## BaTi(BO3)2 (R-3c)
r2SCAN+rVV10 results
magnetic moment: 0.0 μ_B/atom

## ScHf2Ni9 (R-3m)
r²SCAN results
volume per atom: 13 Å^3/atom

## delafossite CuPrO₂
r²SCAN results
volume per atom: 18 Å^3/atom
observed: volume = 17.34 Å³/atom (diffraction)

## WS₂ (Pm)
PBE results
E_form: -0.7 eV per atom
observed: WS2 (P63/mmc): formation enthalpy = -259.4 kJ/mol (thermochemical tables)

## Sc₃Cu₂CsTe₆ (C2/m)
HSE06 results
calculated band gap: 0.6 eV

## WCsCl₆ (C2/c)
r2SCAN+U results
volume per atom: 30 Å^3/atom
observed: volume = 28.68 Å³/atom (diffraction)

## Li3Pd4In4 (Pm)
r2SCAN+rVV10 results
E_form: -0.5 eV per atom

## BN₂S₂OF₇ (P2₁/m)
r2SCAN+D4 results
volume per atom: 13 Å^3/atom

## Sr2P2S6 (P21/c)
HSE06 results
calculated smallest direct gap: 4.27 eV

## MnScSb (P6̄2m)
r²SCAN results
E_form: -0.7 eV per atom

## BeCoRe (Imma)
r²SCAN results
volume per atom: 11 Å^3/atom

## TiLi₂N₂ (Pmma)
r²SCAN results
volume per atom: 11 Å^3/atom